DFT results

* BaCaZnTe3 (#63): r2SCAN+rVV10 theoretical direct band gap 1.88 eV, theoretical fundamental gap including spin–orbit effects 1.39 eV
* PdPt8In2 (#71): r2SCAN meta-GGA minimum Pt–In interatomic distance 2.71 angstrom, nearest-neighbour spacing d(Pt–Pt) 2.72 angstrom, minimum Pd–Pt interatomic distance 2.76 angstrom
* Y5Ag4Al (P4/mmm): r2SCAN meta-GGA color coordinate L* 76, a* value 2, CIE 1976 b* coordinate 10, metric chroma C*ab 10
* Cs4AuSF (I4mm): r2SCAN+rVV10 shifted to the HSE06 gap theoretical E_onset − Eg 0.11 eV, direct-transition absorption onset at α = 10 × 10⁴ cm⁻¹ 3.10 eV, absorption coefficient at 589 nm from direct transitions 0.00 per μm, maximum theoretical PV efficiency for a 0.5-micrometer-thick absorber (direct absorption only) 9.8 %
* Rb6Ta4S25 (#15): HSE06 hybrid DFT theoretical bandgap 2.37 eV; vs observed: band gap 2.35 eV (powder, diffuse reflectance)
* Li4CrSbO6 (#5): r2SCAN+U conduction-band density-of-states effective mass 0.87 m0, effective density of states for electrons at T = 300 K 2e+19 cm⁻³, gap to the next-higher conduction band in the same spin channel 0.28 eV, effective hole mass 8.7 m0, hole density-of-states effective mass 12 m0, valence-band effective DOS at 300 K 1e+21 cm⁻³
* Sr2MgMoO6 (#225): r2SCAN meta-GGA mean atomic volume 12.3 Å^3/atom; vs observed: Sr2MgMoO6 (P-1): volume 12.27 Å³/atom (diffraction)
* Ru2Rh (#12): r2SCAN meta-GGA wavelength of the reflectance dip 640 nm, R at the reflectance dip 71 %
* Na4PuO4(OH)3·2H2O (#2): r2SCAN meta-GGA bulk modulus B0 36 GPa
* LuOs2Al10 (#63): r2SCAN meta-GGA reflectivity at 450 nm 57 %, reflectivity at 550 nm 57 %, reflectivity at 633 nm 55 %, reflectivity at 650 nm 54 %
* RbAgSnBr4 (#11): r2SCAN+rVV10 theoretical direct band gap with SOC 3.10 eV
* Ca2NiSbO6 (#2): r2SCAN+U CBM effective mass 4.00 m0
* TlCd2NpO6 (#146): r2SCAN meta-GGA mean atomic volume 15.6 Å^3/atom
* Ta6NbRu5 (#71): r2SCAN meta-GGA (remark: metallic, and in good metals electrons carry most of the heat) K/G 2.77, longitudinal acoustic velocity 5.10 km/s, vt 2.52 km/s, vm 2.83 km/s, Debye temperature TD 334 K, κ_min 0.89 W/m-K
* C15b Laves phase MgCu4Sn: r2SCAN meta-GGA bulk modulus B0 116 GPa
* RbCu4S3 (#123): r2SCAN meta-GGA ħω_p 2.12 eV, RMS Fermi velocity 2.63 ×10⁵ m/s, figure of merit ρ0λ 29.9 ×10⁻¹⁶ Ω m², plasma frequency along the direction where it is lowest 0.96 eV, maximum plasma frequency 2.51 eV, ρλ along the most favorable axis 21.9 ×10⁻¹⁶ Ω m²
* NiRhIr4 (#123), iridium-193 Mössbauer spectra: r2SCAN meta-GGA average isomer shift relative to Ir metal 0.33 mm/s
* YTa3Se6 (#182): r2SCAN shifted to the HSE06 gap theoretical E_onset − Eg 0.55 eV, direct-transition absorption onset at α = 10 × 10⁴ cm⁻¹ 1.83 eV, absorption coefficient at 589 nm from direct transitions 35 per μm, maximum theoretical PV efficiency for a 0.5-micrometer-thick absorber (direct absorption only) 15.5 %
* Ba2MnGaSe5 (Cmc21): r2SCAN+rVV10 theoretical density 5.34 g/cm3
* NaVP2Se6 (#5): r2SCAN+rVV10 in-plane conduction-band effective mass 2.7 m0, conduction-band density-of-states effective mass 1.7 m0, effective density of states for electrons at T = 300 K 5.6e+19 cm⁻³, gap to the next-higher conduction band in the same spin channel 0.80 eV, energy offset to the CBM of the other spin channel 1.04 eV, effective hole mass 2.7 m0
* Cs4Ni3O6 (P-1): r2SCAN+U conduction-band density-of-states effective mass 9.8 m0, effective density of states for electrons at T = 300 K 7.8e+20 cm⁻³, gap to the next-higher conduction band in the same spin channel 0.06 eV, energy offset to the CBM of the other spin channel 0.44 eV, effective hole mass 5.3 m0, hole density-of-states effective mass 4.6 m0
* K2MgCdSb2 (#115): r2SCAN+rVV10 E_hull 0.0 meV/atom, cohesive energy Ec 2.40 eV atom⁻¹, theoretical density 4.06 g/cm3, formation energy per atom including spin-orbit coupling -0.633 eV atom⁻¹
* Na3ScCr2O6 (#12): r2SCAN+U shifted to the HSE06 gap n∞ 1.90, high-frequency relative permittivity 3.62, optical constant n at 589 nm 1.94, long-wavelength birefringence 0.133, birefringence Δn at 589 nm 0.146, Vd 37
* BiSbS3 (C2/m): r2SCAN+rVV10 unsigned quadrupole coupling constant (QCC) of Sb 204 MHz, highest zero-field quadrupole resonance frequency of the Sb nuclei 60.9 MHz